| Crystal | Space group | System | expt. | Functional | Remark | Result |
|---|---|---|---|---|---|---|
| SiGe | Pm | +2% biaxial strain in (001), no Poisson relaxation | - | PBE | doubtful | strain energy 10.19 meV per atom |
| Ba₂NF | P3̄m1 | +4.5% biaxial strain in (0001), no Poisson relaxation | - | HSE06@PBE | - | calculated smallest direct gap 2.604 eV |
| ZnCo₃F₈ | P2/m | - | - | PET-OMat-S (machine-learned potential) | - | lowest zone-centre optic mode frequency (negative when imaginary) 53.71 cm^-1 |
| 2H-AlAuO₂ | P6₃/mmc | (0001) plane strained biaxially by -0.5% | - | HSE06@PBE | - | calculated bandgap 1.5 eV |
| As (arsenic) | Pm3̄m | - | As (R-3m): bulk modulus = 63.1 GPa (298 K) | MACE-MPA-0 (machine-learned potential) | - | bulk modulus 84 GPa |
| VFeNaO₄ | Cmcm | - | - | PBE+U | - | length of lattice vector a 5.773 Å; b-axis lattice constant 8.905 Å; length of lattice vector c 6.980 Å |
| Ge3SSeTe | Cm | +2.4% uniaxial strain along [001], other dimensions held | - | PET-OMAD-S (machine-learned potential) | - | strain energy 2.347 meV per atom; tension-positive uniaxial stress 1.322 GPa |
| CdSnSe₂ | - | freestanding sheet | - | SCAN | doubtful | VBM depth below vacuum 5.6 eV |
| Ni₂CoSi₆ | I4/mmm | - | - | r2SCAN | - | electronic density of states near the Fermi level (within about 0.2 eV) 0.129 states/eV per atom |
| ZrHfN₂ | P6̄m2 | ordered P6̄m2 structure with 17% unlike-atom pairs | - | PBE | doubtful: the k-mesh, or the interpolation on it, may be too coarse | electronic density of states near the Fermi level (within about 0.4 eV) 0.262 states/eV per atom |
| HfO2 | Pbca | +0.8% biaxial strain in the (001) plane | - | PBE | - | longest center-to-vertex distance in the Hf coordination polyhedron 2.240 Å; strain component in the direction normal to (001) -0.539 % |
| ScBN₂ | P3m1 | - | - | PET-OMAD-S (machine-learned potential) | - | ΔE_f -0.8 eV atom⁻¹ |
| NbRb₃O₈ | I4̄2m | same cell size and shape as K₃NbO₈ | - | HSE06@PBE | - | calculated bandgap 5.2 eV |
| Co₂K₁₄O₉ | P3̄ | - | - | PBE+U | - | ΔE_f -1.3 eV atom⁻¹ |
| Ni₂Pt₃MnFe₂ | Pmmm | - | - | rVV10 | not the ground state | electronic density of states near the Fermi level (within about 0.2 eV) 0.890 states/eV per atom; spin polarization near the Fermi level -22.58 %; maximum local spin moment 3.148 μ_B |
| SnPbI₆ | R3 | [112̄0] axis strained by -2.4%, remaining dimensions unchanged | - | SCAN | - | calculated bandgap 0.8 eV |
| vacancy-ordered double perovskite Cs2TeCl6 | Fm-3m | at 3 GPa | Cs2TeCl6 (Fm-3m) at ambient pressure: volume = 31.69 Å³/atom (diffraction) | MACE-MPA-0 (machine-learned potential) | - | mean atomic volume 29 Å³ per atom |
| Mo₂STe₃ | P3m1 | - | - | rev-vdW-DF2 | doubtful: the gap is so narrow that the bands may be inverted | hole effective mass (harmonic mean over directions) 1.268 m0 |
| MoTiCN | R3m | - | - | PBE | - | ΔE_f -0.8 eV atom⁻¹ |
| SnIn₂ZnO₆ | P6̄m2 | - | - | PBE | - | mean atomic volume 13 Å³ per atom |
| C (carbon) | - | freestanding sheet | - | TPSS | - | lowest zone-centre optic mode frequency (negative when imaginary) 875.4 cm^-1 |
| Co₃Ti₃Ge₂Si | P6̄ | (0001) plane strained biaxially by +2% | - | PBE | - | electronic density of states near the Fermi level (within about 0.2 eV) 0.919 states/eV per atom; strain energy 8.402 meV per atom; mean in-plane stress σ_∥ (positive = tensile) 4.455 GPa |
| ZnCu₂GeTe₄ | I4̄ | - | - | HSE06 | - | calculated bandgap 0.5 eV |
| TiHfC₂ | R3̄m | (0001) plane strained biaxially by -2.25% | - | r2SCAN | - | mean atomic volume 11 Å³ per atom |
| SnSiO₄ | P2₁ | - | - | SevenNet-0 (machine-learned potential) | - | bulk modulus 20 GPa |
| PdCo₄Pt₅ | P4/m | - | - | MACE-MPA-0 (machine-learned potential) | - | mean atomic volume 14 Å³ per atom |
| cubic lead(II) titanate | - | - | - | r2SCAN0 | - | calculated bandgap 3.8 eV |
| CsPbBr2Cl | P4/mmm | - | - | AM05 | - | lowest zone-centre optic mode frequency (negative when imaginary) -40.88 cm^-1 |
| CsPbI2Br perovskite | P4/mmm | - | CsPbI2Br (P21/m): volume = 48.16 Å³/atom (295 K, diffraction) | revPBE+D3(BJ) | - | mean atomic volume 48 Å³ per atom |
| Pb2TiSiO6 | Fm-3m | - | - | PBEsol | without LO-TO splitting | highest Γ-point phonon frequency 773 cm^-1 |
| CaZrO₃ (calcium zirconium trioxide) | P3m1 | - | - | GW (G0W0@PBE) | - | calculated smallest direct gap 5.399 eV |
| Ge₃Si | P3m1 | (0001) plane strained biaxially by +1.2% | - | Tersoff (force field) | without LO-TO splitting | highest Γ-point phonon frequency 429 cm^-1 |